First-principles data

We ran PBEsol on In5Al2As4P3 (R3m) (+6.75% shear strain between [1-100] and [0001]) (remark: without LO-TO splitting) and found that its highest optical phonon frequency at Γ is 425 cm⁻¹.

When Cs2BaCd2O4 (C2/m) is calculated with MACE-MPA-0+D3(BJ) (machine-learned potential) (remark: without LO-TO splitting), the highest optical phonon frequency at Γ is 444 cm⁻¹.

When TeAsBr (P63mc) is calculated with MACE-MPA-0+D3(BJ) (machine-learned potential) (remark: without LO-TO splitting), the highest optical phonon frequency at Γ is 236 cm⁻¹.

We ran PBEsol on AuPd (Pmmn) (remark: without LO-TO splitting) and found that its highest optical phonon frequency at Γ is 195 cm⁻¹.

In the lab, KAgC2 (P4/mmm) shows a highest zone-centre phonon of 1963 cm⁻¹ (Raman). When KAgC2 (P42/mmc) is calculated with HSE06 (remark: without LO-TO splitting), the highest optical phonon frequency at Γ is 2071 cm⁻¹.

We ran MACE-MPA-0 (machine-learned potential) on Rh2ZnSi (P4/mmm) (remark: without LO-TO splitting) and found that its highest optical phonon frequency at Γ is 334 cm⁻¹.

We ran HSE06 on LaAg2GeSi (I4mm) (remark: without LO-TO splitting) and found that its highest optical phonon frequency at Γ is 358 cm⁻¹.

When PtPd3 (Cmmm) is calculated with r2SCAN (remark: without LO-TO splitting), the highest optical phonon frequency at Γ is 228 cm⁻¹.

When Y2S2Se (Immm) (+4.5% shear strain between [010] and [100]) is calculated with PBEsol (remark: without LO-TO splitting), the highest optical phonon frequency at Γ is 306 cm⁻¹.

When Fr2CuAgO4 (Amm2) (+1% uniaxial strain along [100]) is calculated with r2SCAN (remark: without LO-TO splitting), the highest optical phonon frequency at Γ is 629 cm⁻¹.

We ran PET-OMAD-S (machine-learned potential) on TaNbMo2 (P4/mmm) (remark: without LO-TO splitting) and found that its highest optical phonon frequency at Γ is 244 cm⁻¹.

We ran PET-MAD-S 1.6 (machine-learned potential) on CsNbCl6 (R-3) (at 6 GPa) (remark: without LO-TO splitting) and found that its highest optical phonon frequency at Γ is 387 cm⁻¹.

We ran PET-MAD-S 1.6 (machine-learned potential) on Hg4Se3Te (R3m) (-1.2% biaxial strain in the (11-20) plane) (remark: without LO-TO splitting) and found that its highest optical phonon frequency at Γ is 176 cm⁻¹.

When SrLaNaSSe2 (Cmcm) is calculated with HSE06 (remark: without LO-TO splitting), the highest optical phonon frequency at Γ is 293 cm⁻¹.

We ran r2SCAN on PtS (P42/mmc) (-1.5% uniaxial strain along [100]) (remark: without LO-TO splitting) and found that its highest optical phonon frequency at Γ is 475 cm⁻¹.

When CsAgTe (P63/mmc) is calculated with SevenNet-l3i5 (machine-learned potential) (remark: without LO-TO splitting), the highest optical phonon frequency at Γ is 119 cm⁻¹.